{"formula": "Pb6SSe2Te3", "sg": "C2/m", "xc": "GGA-PBEsol", "atomic volume [Å^3/atom]": 30.3}
{"formula": "C4Cl4S3", "sg": "P-1", "xc": "HSE06+D3(BJ)", "atomic volume [Å^3/atom]": 20.8, "observed": "volume = 21.18 Å³/atom (180 K, diffraction)"}
{"formula": "strontium silver sulfide SrAg2S2", "sg": "C2/c", "xc": "r2SCAN meta-GGA", "atomic volume [Å^3/atom]": 23.1}
{"formula": "silver tetracyanoborate (AgBC4N4)", "sg": "P-43m", "case": "+0.8% biaxial strain in the (001) plane", "xc": "GGA-PBEsol", "atomic volume [Å^3/atom]": 18.4}
{"formula": "6H-Ba4Ta2O9", "sg": "P6_3/m", "xc": "SevenNet-l3i5 (machine-learned potential)", "atomic volume [Å^3/atom]": 18.3, "observed": "volume = 17.83 Å³/atom (diffraction)"}
{"formula": "MgCdZn2Se2S2", "sg": "Cm", "xc": "PET-OMat-S+D3(BJ) (machine-learned potential)", "atomic volume [Å^3/atom]": 23.2}
{"formula": "C7H3ClN2O2", "sg": "P-1", "xc": "rVV10", "atomic volume [Å^3/atom]": 12.1, "observed": "volume = 12.91 Å³/atom (294 K, diffraction)"}
{"formula": "Mg2AsN3", "sg": "Cmc2_1", "xc": "r2SCAN meta-GGA", "atomic volume [Å^3/atom]": 12.0}
{"formula": "K4Ca4AsP3", "sg": "I4mm", "xc": "PET-OMat-S (machine-learned potential)", "atomic volume [Å^3/atom]": 32.3}
{"formula": "Ti2Se3Te", "sg": "P3m1", "xc": "r2SCAN+rVV10", "atomic volume [Å^3/atom]": 23.9}
{"formula": "BaLaFeRuO6", "sg": "P-42c", "xc": "GGA-PBEsol", "remark": "doubtful", "atomic volume [Å^3/atom]": 12.1}
{"formula": "V-Cu-Al compound VCuAl", "sg": "P4/nmm", "case": "-1.5% biaxial strain in the (100) plane", "xc": "r2SCAN meta-GGA", "atomic volume [Å^3/atom]": 13.1}
{"formula": "W-Mo-Ru-Co compound WMoRuCo3", "sg": "R3m", "xc": "r2SCAN meta-GGA", "atomic volume [Å^3/atom]": 12.9}
{"formula": "tin ditelluride (SnTe2)", "sg": "Pa-3", "case": "started as Pbca", "xc": "DFT-LDA", "atomic volume [Å^3/atom]": 34.1}
{"formula": "MgBiSeS", "sg": "R3m", "xc": "WC", "atomic volume [Å^3/atom]": 23.0}
{"formula": "rhodium germanide Rh8Ge", "sg": "I4/mmm", "case": "+3% biaxial strain in the (110) plane", "xc": "GGA-PBEsol", "atomic volume [Å^3/atom]": 13.8}
{"formula": "Pd-Cu compound Pd5Cu3", "sg": "P4/mmm", "xc": "r2SCAN+SOC", "atomic volume [Å^3/atom]": 13.7}
{"formula": "SnTaVS6", "sg": "P312", "xc": "rev-vdW-DF2", "atomic volume [Å^3/atom]": 20.4}
{"formula": "manganese mercury selenide MnHg3Se4", "sg": "P-43m", "case": "spins alternating (110) planes", "xc": "GGA-PBEsol", "atomic volume [Å^3/atom]": 27.5}
{"formula": "BaSrSbCl", "sg": "R3m", "xc": "r2SCAN+rVV10+SOC", "atomic volume [Å^3/atom]": 36.5}
{"formula": "Cd4SnS5", "sg": "R-3m", "xc": "r2SCAN meta-GGA", "atomic volume [Å^3/atom]": 21.2}
{"formula": "Cu-Ag-Au-In compound CuAg3Au3In5", "sg": "P3m1", "xc": "r2SCAN meta-GGA", "atomic volume [Å^3/atom]": 21.7}
{"formula": "Ga2NSb", "sg": "P3m1", "case": "at 10 GPa", "xc": "GGA-PBEsol", "atomic volume [Å^3/atom]": 16.3}
{"formula": "Ti4GaC2O", "sg": "P-6m2", "xc": "MACE-MPA-0 (machine-learned potential)", "atomic volume [Å^3/atom]": 11.9}
{"formula": "MgSn5O6", "sg": "P4mm", "case": "at 4.5 GPa", "xc": "PET-MAD-S 1.6+D3(BJ) (machine-learned potential)", "atomic volume [Å^3/atom]": 15.3}
{"formula": "MgAgZn2S4", "sg": "Ama2", "xc": "HSE06 hybrid DFT", "atomic volume [Å^3/atom]": 21.4}
{"formula": "Bi6Se4S2Te3", "sg": "P-1", "xc": "GFN1-xTB (tight binding)", "atomic volume [Å^3/atom]": 26.5}
{"formula": "beryllium silver titanium telluride BeAg2TiTe4", "sg": "Ama2", "xc": "r2SCAN meta-GGA", "atomic volume [Å^3/atom]": 29.0}
{"formula": "SbBPAs", "sg": "R3m", "xc": "rev-vdW-DF2", "atomic volume [Å^3/atom]": 18.7}
{"formula": "C4H8N10O8", "sg": "P-1", "case": "+1.5% biaxial strain in the (001) plane", "xc": "rVV10", "atomic volume [Å^3/atom]": 9.8, "observed": "unstrained C4H8N10O8 (P-1): volume = 9.79 Å³/atom (296 K, diffraction)"}
{"formula": "lutetium bismuth oxide LuBiO4", "sg": "I4_1/a", "xc": "GGA-PBEsol", "atomic volume [Å^3/atom]": 12.6}
{"formula": "platinum cobalt nickel boride PtCoNi2B4", "sg": "Pm", "xc": "DFT-LDA", "atomic volume [Å^3/atom]": 8.3}